With DFT-LDA, we obtain for tetragonal Bi₂CaMgRb₂ (P-4m2, No. 115) a calculated direct gap E_g,dir of 0.691 eV. With DFT (PBEsol), we obtain for IrRu (C2/m) a calculated bandgap of 0.00 eV. Calculations on monoclinic S₆SnTiZr (Cm, No. 8) (-1.6% (001) biaxial strain) with MACE-MPA-0+D3(BJ) (machine-learned potential) yield a V/N of 20.6 Å3/atom. With r²SCAN+D3(BJ), we obtain for spinel CdAl2O4 (Fd-3m) an E_f of -2.73 eV per atom. Experimentally, it has a formation enthalpy of -1917 kJ/mol (298 K, Kubaschewski's thermochemical tables). With SevenNet-0 (machine-learned potential), we obtain for SrAu2Sn (R-3m) a modulus of rigidity (Hill average) of 14.63 GPa, a Young's modulus (Voigt–Reuss–Hill average) of 40.25 GPa, an elastic modulus C11 of 91.10 GPa, an elastic modulus C12 of 55.07 GPa, an elastic modulus C13 of 43.57 GPa and an elastic modulus C33 of 52.08 GPa. Calculations on TaCoIrAl (Pmmm) (on the lattice of TaRuIrAl) with DFT (PBEsol) yield a mean distance to the closest neighbouring atom of 2.663 Å and an avg. NN distance at the Co site (12 neighbors) of 2.770 Å. Calculations on orthorhombic C₃F₃La₂O₉Y (Amm2, No. 38) with SevenNet-0 (machine-learned potential) yield a V/N of 12.2 Å3/atom. Calculations on tetragonal Au₂MgMo (P4/mmm, No. 123) with LAK (remark: doubtful) yield a D(E) averaged from about 0.2 eV below to about 0.2 eV above E_F of 0.489 states/eV per atom.